Calculated properties

BiSb [P63/mmc]; DFT (PBE); density 8.269 g/cm³; mean distance to the nearest neighbour 3.219 Å; lattice constant a 4.427 Å; lattice constant c 7.826 Å; shortest distance from Bi to another atom 3.219 Å; vs experimental value: BiSb (R-3m): density = 8.392 g/cm³ (284.15 K, specific gravity of Bi-Sb alloy)
rhombohedral Rb2TeCl3Br3 [R3m], +4.5% uniaxial strain parallel to [11-20]; DFT (PBEsol) (remark: doubtful); mean electron effective mass 0.48 m_e
cubic perovskite SrNbO3, -1.5% uniaxial strain parallel to [110]; PET-OMAD-S (machine-learned potential) (remark: without LO-TO splitting); highest zone-center phonon frequency 628 cm-1
monoclinic In4P2AsSb [Cm]; vdW-DF; formation energy -0.19 eV/atom
NbSSe, sheet, +0.75% biaxial strain in its plane; DFT (PBE) (remark: doubtful); work function 5.66 eV
Cd4PTe2Br [Pmm2], +1.6% uniaxial strain along [100]; PW91; mean electron effective mass 0.07 m_e
orthorhombic Nb3VO8 [Cmmm]; DFT (PBEsol); formation energy -2.64 eV/atom
hafnium(II) bromide (HfBr2), sheet; WC; calculated smallest direct gap 0.877 eV
rock-salt potassium fluoride; DFT-LDA (remark: doubtful); calculated smallest direct gap 6.354 eV; vs experimental value: band gap = 10.7 eV (rocksalt)
tetragonal SrAgOF [P4/nmm], external pressure of 4 GPa; HSE06@PBE; calculated band gap 1.66 eV
gallium monoselenide (GaSe), sheet, under an in-plane biaxial strain of -0.8%; DFT (PBE) (remark: without LO-TO splitting); highest zone-center phonon frequency 297 cm-1
cubic magnesium scandium selenide (MgSc2Se4) [Fd-3m], at the lattice parameters of MgSc2S4; DFT (PBEsol); hole mass (harmonic mean over directions) 0.356 m_e
Ga4Sn3Pb [I-42m]; PET-OMAD-S (machine-learned potential); formation energy 0.08 eV/atom
tetragonal YAlN2 [P4/mmm], external pressure of 3 GPa; DFT (PBE); volume 12.0 Å³/atom
tetragonal CuAlSn2P4 [I-4]; PBEsol+U (remark: doubtful); mean electron effective mass 0.09 m_e
tetragonal YBiSbO4Br [I4/mmm], biaxial ε∥ = +1.5%, (001) plane; PET-OMat-S (machine-learned potential); volume 17.6 Å³/atom
δ-tungsten mononitride, +3.6% uniaxial strain parallel to [1-100]; AM05; density of states within about 0.2 eV of the Fermi level 0.534 states/eV per atom; mean Fermi velocity 6.741 10⁵ m/s
tetragonal CoMnSbO6 [P4_2nm]; r2SCAN meta-GGA; largest spin moment on one atom 3.030 μB
orthorhombic WMo [Cmmm], (100) plane strained biaxially by +2%, remaining dimensions unchanged; DFT (PBE) (remark: without LO-TO splitting); highest zone-center phonon frequency 214 cm-1
monoclinic Gd5Sb2O10Br [C2/m]; PBE+U; volume 16.4 Å³/atom
tetragonal copper aluminum dioxide (CuAlO2) [P4/mmm]; PBE+D3(BJ); volume 10.5 Å³/atom; vs experimental value: CuAlO2 (R-3m): volume = 10.04 Å³/atom (diffraction)
hexagonal TaNbN2 [P-6m2], +3.6% uniaxial strain parallel to [1-100]; DFT (PBE); volume 11.2 Å³/atom
CuPt-ordered InGaSb2 [R3m], uniaxial strain ∥ [0001]: +2%, transverse dimensions constant; DFT (PBE); mean distance to the nearest neighbour 2.764 Å; shortest distance from Sb to its first shell of neighbours 2.726 Å; longest distance from Sb to its first shell of neighbours 2.905 Å
hexagonal molybdenum monophosphide; WC; density of states within about 0.2 eV of the Fermi level 0.389 states/eV per atom; mean Fermi velocity 6.232 10⁵ m/s
rock-salt lanthanum monosulphide [Fm-3m]; r2SCAN meta-GGA; density of states within about 0.2 eV of the Fermi level 0.544 states/eV per atom; mean Fermi velocity 7.376 10⁵ m/s
monoclinic Na2CoV3O10 [Pm]; PBE+U; lattice constant a 5.212 Å; lattice constant b 3.588 Å; lattice constant c 11.62 Å; β of the conventional cell 90.30 °
tetragonal Cu2Cr2PAs [P4mm], [110]–[001] shear strain: +1.8%; PET-OMat-S (machine-learned potential); energy relative to the unstrained cell 0.569 meV/atom; shear stress 0.757 GPa
rhombohedral Ni4In7Sb [R3m], at the lattice parameters of Au4In7Sb; DFT (PBE); mean distance to the nearest neighbour 2.833 Å; mean distance from the Ni site to its 8 nearest neighbours 2.909 Å
cubic Ca2ZrTiO6 [Fm-3m]; DFT (PBE); mean electron effective mass 0.61 m_e
monoclinic ZrGeSi2O8 [Pm]; DFT (PBEsol); volume 9.4 Å³/atom
trigonal MoNb3S4Se4 [P3m1]; r2SCAN meta-GGA; largest spin moment on one atom 0.001 μB
monoclinic SrCaCd4As4 [C2/m], at the lattice parameters of SrCaCd4Sb4; r2SCAN meta-GGA; mean distance to the nearest neighbour 2.949 Å; mean distance from the As site to its 7 nearest neighbours 3.087 Å